We ran LDA on 2H-PbI2 (P-3m1) (-2.25% biaxial strain in the (0001) plane) and found that its V/N is 38.2 A^3/atom. Measurements on unstrained PbI2 (P-3m1) find a volume of 41.79 Å³/atom (diffraction).